EuCdSn (space group P63mc, #186) was studied in HISS (remark: doubtful), where its density of states within about 0.2 eV of the Fermi level equals 0.070 states/eV per atom.
Within r²SCAN, the (010) facet of OsBiSe (space group P21/c, #14) (12.8 Å film) is found to have a surface energy of 0.98 J/m².
A (110)-oriented film of CdZnS2 (about 10 Å thick ({21-30} on the underlying hexagonal axes), with O for the outermost S) was studied in HISS, where its electron affinity equals 3.60 eV.
Experiment gives YVO4 (I41/amd) a volume of 13.28 Å³/atom (diffraction). scheelite-type yttrium orthovanadate was studied in GGA-PBEsol, where its volume equals 11.6 Å³ per atom.